Task: estimate the G0W0 with spin-orbit coupling result for Al5As3S3 (Cm).
Answer: computed bandgap 2.84 eV

Task: estimate the HSE06 hybrid DFT result for tetragonal Mg<sub>2</sub>SnGeN<sub>4</sub> (I-42m).
Answer: computed bandgap 2.54 eV

Q: What does r2SCAN meta-GGA give for trigonal ordered Sn<sub>0.5</sub>Ge<sub>0.5</sub>O<sub>2</sub> (P3<sub>1</sub>21)?
A: The computed bandgap is 3.10 eV.

Task: estimate the HSE06 hybrid DFT result for Gd4Te7 (P-42m).
Answer: computed bandgap 0.00 eV

As measured, Ga4SnSe7 (Pc) has a band gap of 2.55 eV.
Q: What does G0W0 with spin-orbit coupling give for monoclinic Ga<sub>4</sub>SnSe<sub>7</sub> (Pc)?
A: The computed bandgap is 2.97 eV.

Measurements on Ba3V2O8 (R-3m) find an optical gap of 4.0 eV (rhombohedral, fundamental absorption boundary, optical absorption).
Q: What does HSE06 hybrid DFT give for palmierite-type barium orthovanadate?
A: The computed bandgap is 5.40 eV.

Task: estimate the HSE06 hybrid DFT result for hexagonal BaSr<sub>2</sub>Y<sub>6</sub>O<sub>12</sub> (P-6).
Answer: computed bandgap 4.43 eV

Q: What does r2SCAN+D4 give for orthorhombic Ag<sub>13</sub>Cd<sub>3</sub> (Amm2)?
A: The computed bandgap is 0.00 eV.

Task: estimate the r2SCAN meta-GGA result for orthorhombic FeSiB (Cmcm).
Answer: computed bandgap 0.00 eV

Q: What does r2SCAN+rVV10 give for orthorhombic Mg<sub>2</sub>GaPN<sub>4</sub> (Pmn2<sub>1</sub>)?
A: The computed bandgap is 3.13 eV.

Task: estimate the HSE06 hybrid DFT result for rhombohedral Sc<sub>2</sub>SnTe<sub>4</sub> (R-3m).
Answer: computed bandgap 0.78 eV

Q: What does HSE06 hybrid DFT give for cubic La<sub>2</sub>Pd<sub>2</sub>O<sub>7</sub> (Fd-3m)?
A: The computed bandgap is 2.04 eV.

Q: What does r2SCAN meta-GGA give for tetragonal Sc<sub>3</sub>AuO (I4/mcm)?
A: The computed bandgap is 0.00 eV.

Q: What does HSE06 hybrid DFT give for tetragonal AgCuHgSnS<sub>4</sub> (I-4)?
A: The computed bandgap is 0.75 eV.

Q: What does HSE06 hybrid DFT give for MgHgSe2 (I-42d)?
A: The computed bandgap is 1.65 eV.

Q: What does r2SCANh give for monoclinic NaCrO(AsO<sub>4</sub>) (C2/c)?
A: The computed bandgap is 0.90 eV.

Q: What does HSE06 hybrid DFT give for zinc tetracyanidoborate (P-3m1, #164)?
A: The computed bandgap is 7.33 eV.

Task: estimate the r2SCAN meta-GGA result for rhombohedral La<sub>4</sub>ZrN<sub>4</sub> (R-3m).
Answer: computed bandgap 0.00 eV

In experiments on CuInSeS (I-42d), the band gap is 1.25 eV (powder, diffuse reflectance).
Q: What does r2SCANh give for CuInSeS (I212121)?
A: The computed bandgap is 0.90 eV.

Task: estimate the GW (G₀W₀@r2SCAN) result for trigonal Sb<sub>4</sub>SiTe<sub>7</sub> (P-3m1) (start: r²SCAN).
Answer: computed bandgap 0.57 eV

Q: What does r2SCAN+U give for Mn5Cr4O12 (P-1)?
A: The computed bandgap is 0.91 eV.

Q: What does HSE06 hybrid DFT give for orthorhombic ZnAlON (Pmc2<sub>1</sub>)?
A: The computed bandgap is 3.43 eV.

When KNb3O8 (Cmcm) is measured, the band gap is 3.7 eV (powder).
Task: estimate the DD-RSH-CAM with spin-orbit coupling result for orthorhombic potassium triniobate (KNb<sub>3</sub>O<sub>8</sub>) (Cmcm).
Answer: computed bandgap 5.69 eV

Q: What does DD-r2SCANH give for monoclinic KNdGeS<sub>4</sub> (P2<sub>1</sub>) (remark: 4f levels left out)?
A: The computed bandgap is 4.07 eV.